At the DFT (PBEsol) level, Y2TaNbO8 (space group C2) (-1.5% biaxial strain in the (100) plane) shows a calculated band gap of 3.67 eV.
At the DFT (PBE) level, LaYCr2O6 (space group P4/mmm) (remark: not the ground state) shows a volume of 11.5 Å³ per atom.
At the DFT (PBEsol) level, Al4Ni3Co (space group Im-3m, #229) ((001)-plane biaxial strain: +0.5%) shows a magnetic moment of 0.10 μB per atom.
At the PBE+D3(BJ) level, VScAs2Br2 (space group Pm, #6) (uniaxial strain ∥ [010]: +0.5%) shows a lattice constant a of 6.093 Å, a lattice constant b of 3.568 Å, a lattice constant c of 6.305 Å, a density of 4.913 g/cm³, a mean distance to the nearest neighbour of 2.507 Å and a shortest distance from Sc to its first shell of neighbours of 2.670 Å.
At the r2SCAN meta-GGA level, SnCuAg2 (space group P3m1, #156) shows a volume of 18.1 Å³ per atom.
At the PET-OMat-S (machine-learned potential) level, InGaAsSb (space group P2221) shows a volume of 29.8 Å³ per atom.
According to DFT (PBEsol), ThCu2Si2 (space group I4/mmm) has a density of 8.534 g/cm³, a mean distance to the nearest neighbour of 2.531 Å, a lattice constant a of 4.082 Å, a lattice constant c of 9.701 Å and a mean distance from the Cu site to its 4 nearest neighbours of 2.385 Å. In experiments on ThCu2Si2 (I4/mmm), a = 4.104, c = 9.864 Å (ThCr2Si2 type, X-ray diffraction).
According to HSE06@PBE, a sheet of Sn5CdO6 (remark: doubtful) has an ionization energy of 5.44 eV.
According to optB86b-vdW, a sheet of NbCrTe4 has a work function of 4.82 eV.
At the PET-OMat-S (machine-learned potential) level, K3ZnCl5 (space group I4/mcm) shows a shear modulus (Hill average) of 7.01 GPa, a Young's modulus (Hill average) of 18.03 GPa, an elastic constant C11 of 19.86 GPa, an elastic constant C12 of 9.08 GPa, an elastic constant C13 of 11.65 GPa and an elastic constant C33 of 22.60 GPa.
According to PW91, CuNi2O4 (space group Fd-3m) (+1.6% biaxial strain in the (001) plane, other dimensions held) (remark: doubtful) has a density of states within about 0.4 eV of the Fermi level of 0.562 states/eV per atom.
According to DFT (PBEsol), LaMg2SbO6 (space group R-3, #148) has a density of 5.220 g/cm³, a mean distance to the nearest neighbour of 2.050 Å, a lattice constant a of 5.573 Å and a mean distance from the Mg site to its 9 nearest neighbours of 2.497 Å.
At the DFT (PBEsol) level, RbScFeN2 (space group P-4m2) (remark: not the ground state) shows a volume of 18.5 Å³ per atom.
According to PBE+D4, InTlP2 (space group R3m, #160) has a formation energy of -0.01 eV per atom.
At the PET-MAD-S 1.6 (machine-learned potential) level, InGaSb2 (space group P3m1) shows a bulk modulus of 44 GPa.
At the PET-MAD-S 1.6 (machine-learned potential) level, ZnMgSe2 (space group P-4m2, #115) ((100)-plane biaxial strain: +1%) shows an energy relative to the unstrained cell of 1.503 meV/atom and a mean in-plane stress, positive in tension of 0.987 GPa.
At the WC level, K2CoNiF6 (space group P4/mmm) (remark: doubtful: a missing or small moment may come from starting with too little spin, or none) shows a density of states within about 0.2 eV of the Fermi level of 0.697 states/eV per atom.
According to PBE+D3(BJ), akimotoite (MgSiO3) has a volume of 8.8 Å³ per atom. In experiments on MgSiO3 (R-3), the volume is 8.75 Å³/atom (diffraction).
At the GLLB-SC level, Mo2S3Te (space group P3m1, #156) shows a calculated smallest direct gap of 0.775 eV.
At the PET-MAD-S 1.6 (machine-learned potential) level, MgCs2H2F2 (space group I4/mmm, #139) (uniaxial strain ∥ [001]: +3%) shows an energy relative to the unstrained cell of 1.356 meV/atom and a uniaxial stress, positive in tension of 0.712 GPa.
According to DFT (PBE), KNaVNbO6 (space group Pmmm) (remark: doubtful) has a hole mass (harmonic mean over directions) of 1.608 m_e.
At the HSE06 hybrid DFT level, Ba2ZrTiO6 (space group Amm2) (+3% biaxial strain in the (001) plane) shows a calculated band gap of 4.09 eV. Experiment gives unstrained Ba2ZrTiO6 (alloy, Pm-3m) a band gap of 3.3 eV (diffuse reflectance).
According to PET-OMat-S (machine-learned potential), TaLi2AsO6 (space group P4/m, #83) (remark: without LO-TO splitting) has a highest zone-center phonon of 853 cm⁻¹.
At the SevenNet-l3i5 (machine-learned potential) level, Sn2ZnCdO6 (space group R3, #146) ((10-10)-plane biaxial strain: -0.75%) shows a volume of 12.6 Å³ per atom.
According to PBE+D3(BJ), GaAlIn4Se3S3 (space group Cm, #8) has a hole mass (harmonic mean over directions) of 0.399 m_e.
According to r2SCAN meta-GGA, scheelite-type VYO4 (space group I41/a, #88) has a hole mass (harmonic mean over directions) of 2.182 m_e.
At the WC level, monoclinic HfO2 (space group P21/c, #14) (7.5 GPa) (remark: doubtful) shows a hole mass (harmonic mean over directions) of 1.500 m_e.
At the DFT (PBEsol) level, IrCo3GeSi3 (space group R3) (at 2.5 GPa) shows a calculated band gap of 0.00 eV.
According to MACE-MPA-0 (machine-learned potential), Sn3SiGe4 (space group Cm, #8) ((001)-plane biaxial strain: -1%) has an energy relative to the unstrained cell of 1.408 meV/atom and a mean in-plane stress, positive in tension of -0.839 GPa.
At the DFT-LDA level, a sheet of InAl5Te3Se3 (remark: doubtful) shows an electron affinity of 3.75 eV.
At the DFT (PBE) level, Zr3Ti2O10 (space group I4/mmm) (at 4.5 GPa) shows a lattice constant a of 3.523 Å, a lattice constant c of 24.94 Å, a density of 5.680 g/cm³, a mean distance to the nearest neighbour of 2.145 Å, a shortest distance from Zr to its first shell of neighbours of 2.178 Å and a longest distance from Zr to its first shell of neighbours of 2.180 Å.
At the PET-OMAD-S+D3(BJ) (machine-learned potential) level, SnGeS2Se2 (space group Pm) (+2.4% uniaxial strain along [001], other dimensions held) (remark: without LO-TO splitting) shows a highest zone-center phonon of 319 cm⁻¹.